HSE06 run on cubic perovskite KZnF3, uniaxial ε_[001] = -2.4%, ε⊥ = 0 finished: computed smallest direct gap = 7.576 eV
PBEsol run on zinc-blende BeO finished: computed smallest direct gap = 7.255 eV; vs experiment: BeO (wurtzite, P63mc): band gap = 10.6 eV